Calculated properties

With r²SCAN, we obtain for orthorhombic AcBr2I (space group Cmcm, #63) (+1% uniaxial strain along [010]) a unit-cell edge length a of 4.739 Å, a length of lattice vector b of 12.44 Å, a unit-cell parameter c of 9.521 Å, a D_calc of 6.077 g/cm³, an average nearest-neighbor distance ⟨d_NN⟩ of 3.241 Å and a shortest bond length from Br to its first coordination sphere of 3.185 Å.

Calculations on tetragonal Al3GaLa (space group I4mm, #107) with r²SCAN yield a unit-cell edge length a of 4.299 Å, a unit-cell parameter c of 11.19 Å, a D_calc of 4.650 g/cm³ and an average nearest-neighbor distance ⟨d_NN⟩ of 2.726 Å.

Calculations on orthorhombic MoWTaTi (space group Pmmm, #47) with r²SCAN yield a unit-cell edge length a of 3.188 Å, a length of lattice vector b of 4.505 Å, a unit-cell parameter c of 4.538 Å, a D_calc of 12.96 g/cm³ and an average nearest-neighbor distance ⟨d_NN⟩ of 2.759 Å.

Calculations on ZrSi2CGe2 (space group Imm2) with r²SCAN yield a unit-cell edge length a of 3.186 Å, a length of lattice vector b of 3.884 Å, a unit-cell parameter c of 18.15 Å, a D_calc of 4.504 g/cm³, an average nearest-neighbor distance ⟨d_NN⟩ of 2.182 Å and a shortest bond length from Ge to its first coordination sphere of 2.379 Å.

Calculations on trigonal ordered Sn0.25Ge0.625Si0.125 (space group P3m1, #156) (-3% uniaxial strain along [0001]) with r²SCAN yield a unit-cell edge length a of 4.177 Å, a unit-cell parameter c of 13.22 Å, a D_calc of 5.225 g/cm³, an average nearest-neighbor distance ⟨d_NN⟩ of 2.471 Å, a shortest bond length from Sn to its first coordination sphere of 2.558 Å and a longest Sn–neighbour distance in the first coordination sphere of 2.626 Å.

With r²SCAN, we obtain for PdIn2 (space group I4/mcm) a unit-cell edge length a of 6.568 Å, a unit-cell parameter c of 5.702 Å, a D_calc of 9.074 g/cm³ and an average nearest-neighbor distance ⟨d_NN⟩ of 2.832 Å.

Calculations on tetragonal RbLi2PS4 (space group I-42m, #121) with r²SCAN yield a unit-cell edge length a of 6.590 Å, a unit-cell parameter c of 8.307 Å, a D_calc of 2.380 g/cm³, an average nearest-neighbor distance ⟨d_NN⟩ of 2.329 Å and an average distance between each S atom and its closest neighbour of 2.053 Å.

Calculations on monoclinic PbSrBa2Se4 (space group P2/m, #10) (+2.25% biaxial strain in the (001) plane) with r²SCAN yield a unit-cell edge length a of 8.047 Å, a length of lattice vector b of 4.658 Å, a unit-cell parameter c of 7.763 Å, a D_calc of 5.387 g/cm³, an average nearest-neighbor distance ⟨d_NN⟩ of 3.210 Å and a shortest bond length from Ba to its first coordination sphere of 3.301 Å.

Calculations on Zn2SiO4-III (space group Pnma) (+0.5% biaxial strain in the (010) plane) with r²SCAN yield a unit-cell edge length a of 10.33 Å, a length of lattice vector b of 6.625 Å, a unit-cell parameter c of 5.090 Å, a D_calc of 4.249 g/cm³, an average nearest-neighbor distance ⟨d_NN⟩ of 1.725 Å and a shortest bond length from O to its first coordination sphere of 1.629 Å. As measured, Zn2SiO4 (Pnma) has a = 10.29, b = 6.671, c = 5.069 Å (synchrotron powder XRD, on the paper's own axes). As measured, unstrained Zn2SiO4 (willemite, R-3) has a density of 4 g/cm³ (specific gravity).

With PBEsol, we obtain for monoclinic Ga3P2As (space group C2/m, #12) a unit-cell edge length a of 13.08 Å, a length of lattice vector b of 3.887 Å, a unit-cell parameter c of 11.05 Å, a D_calc of 4.543 g/cm³, an average nearest-neighbor distance ⟨d_NN⟩ of 2.331 Å and a β (conventional cell) of 115.8 deg.

Calculations on cubic cesium potassium antimonide with r²SCAN yield a unit-cell edge length a of 8.647 Å, a D_calc of 3.420 g/cm³ and an average nearest-neighbor distance ⟨d_NN⟩ of 3.744 Å. In experiments on it, a = 8.61 Å (DO3 type, cubic).

With r²SCAN, we obtain for TiMo4 (space group R-3m) a unit-cell edge length a of 4.444 Å, a unit-cell parameter c of 13.69 Å, a D_calc of 9.182 g/cm³ and an average nearest-neighbor distance ⟨d_NN⟩ of 2.699 Å.

Calculations on tetragonal Zr2N2O (space group I4/mmm, #139) (+0.8% biaxial strain in the (001) plane) with r²SCAN yield a unit-cell edge length a of 4.046 Å, a unit-cell parameter c of 10.98 Å, a D_calc of 4.184 g/cm³, an average nearest-neighbor distance ⟨d_NN⟩ of 2.045 Å, a shortest bond length from Zr to its first coordination sphere of 1.962 Å and a longest Zr–neighbour distance in the first coordination sphere of 2.169 Å.

With r²SCAN, we obtain for hexagonal CoRuTa (space group P6_3/mmc, #194) a unit-cell edge length a of 4.223 Å, a unit-cell parameter c of 5.284 Å, a D_calc of 13.88 g/cm³, an average nearest-neighbor distance ⟨d_NN⟩ of 2.506 Å, a shortest bond length from Co to its first coordination sphere of 2.438 Å and a longest Co–neighbour distance in the first coordination sphere of 2.773 Å.

Calculations on rhombohedral Ba4N2HI (space group R-3m, #166) with r²SCAN yield a unit-cell edge length a of 4.116 Å, a unit-cell parameter c of 45.65 Å, a D_calc of 5.246 g/cm³, an average nearest-neighbor distance ⟨d_NN⟩ of 2.931 Å, a shortest bond length from I to its first coordination sphere of 3.640 Å and a longest I–neighbour distance in the first coordination sphere of 3.640 Å.

Calculations on triclinic AlSeCl7 (space group P1, #1) (at 2 GPa) with r2SCAN+D3(BJ) yield a unit-cell edge length a of 6.065 Å, a length of lattice vector b of 7.891 Å, a unit-cell parameter c of 9.322 Å, a D_calc of 2.723 g/cm³, an average nearest-neighbor distance ⟨d_NN⟩ of 2.141 Å and a shortest bond length from Se to its first coordination sphere of 2.150 Å.